Compound & Space group & System & lab value & Method & Remark & Result \\
\hline
Ga5AlP5As & Cm & +1% biaxial strain in the (001) plane, other dimensions held & - & MACE-MPA-0 (machine-learned potential) & - & strain energy 2.270 meV/atom; average of the two in-plane principal stresses (tension taken as positive) 1.640 GPa \\
rhombohedral Bi & - & +1.5% shear, axes [1-100] and [0001] & - & DFT (LDA) & doubtful: the k-mesh, or the interpolation on it, may be too coarse & density of states N(E) averaged over approximately EF ± 0.2 eV 0.062 states/eV per atom \\
beta-SiC & - & - & formation enthalpy -73.1 kJ/mol (give or take 0.033, at 298 K) & optB88-vdW & doubtful: it includes the strain energy of another functional's geometry & formation energy from the elements -0.3 eV/atom \\
silver copper oxide (AgCu3O2) & R-3m & at 8 GPa & - & GW (G₀W₀@PBE) & doubtful: the step to a band edge, which was taken from another method's bands, may not hold here & calculated Eg (direct) 1.303 eV \\